First-principles data

crystal, symmetry, system, theory, remark, result, experimental value
Sr2TiNbO6, "P4/mmm, tetragonal", -, PBEsol, doubtful: it includes the strain energy of another functional's geometry, formation energy from the elements -3.26 eV/atom, -
CoNiAl2, "Fm-3m, cubic", -, PBE, -, unit-cell parameter a 5.758 Å; density ρ 5.971 g/cm³; mean NN distance 2.493 Å, -
GdPtHgCd, "F-43m, cubic", -, SevenNet-l3i5 (machine-learned potential), -, formation energy from the elements -0.56 eV/atom, -
ThCo5, "P6/mmm, hexagonal", -, r2SCAN, doubtful: it includes the strain energy of another functional's geometry, formation energy from the elements -0.05 eV/atom, "formation enthalpy = -102 kJ/mol (give or take 0.024, by direct synthesis calorimetry)"
ZnS (zinc sulfide), "P6_3mc, hexagonal", +0.8% biaxial strain in the (0001) plane, r2SCAN, -, energy relative to the unstrained structure 1.167 meV/atom; average in-plane stress (tensile positive) 1.318 GPa, -
CuAsF4, "Cmmm, orthorhombic", at 12 GPa, LDA, -, volume 11.5 Å3/atom, -
GeHf3O8, "P2/m, monoclinic", -, MACE-MPA-0 (machine-learned potential), -, energy relative to the ordered Pmmm structure -7.466 meV/atom, -
TaNbC2, "P-6m2, hexagonal", "+2.25% biaxial strain in the (10-10) plane, other dimensions held", PBEsol, -, DOS at E_F 0.859 states/eV per atom; Fermi velocity averaged over the Fermi surface 3.517 10⁵ m/s; energy relative to the unstrained structure 25.19 meV/atom; average in-plane stress (tensile positive) 15.71 GPa, -
SnGe, "I-4m2, tetragonal", at 2 GPa, PBEsol, -, volume 21.9 Å3/atom, -
Ta3Ti2WN6, P3, +2.4% biaxial strain in the (0001) plane, PBE, -, mean density of states in a window of roughly ±0.4 eV centred on E_F 0.147 states/eV per atom; energy relative to the unstrained structure 24.77 meV/atom; average in-plane stress (tensile positive) 14.51 GPa, -
h-BN-type magnesium oxide, -, -, r2SCAN, -, volume 11.0 Å3/atom, "MgO (Fm-3m): volume = 9.34 Å³/atom (300 K, diffraction)"
HfSnO4, "Cmmm, orthorhombic", on the lattice of GeSnO4, PBEsol, -, calculated lowest direct band-gap energy E_dir 3.208 eV, -